1. c-boron monophosphide: DFT-PBE calculated minimum direct energy gap 3.447 eV; vs measured: BP (F-43m): smallest direct gap 4.25 eV (film, photo- and electroreflectance)
2. Hf2PtS2Se4 (P3m1): PBE0 calculated minimum direct energy gap 2.414 eV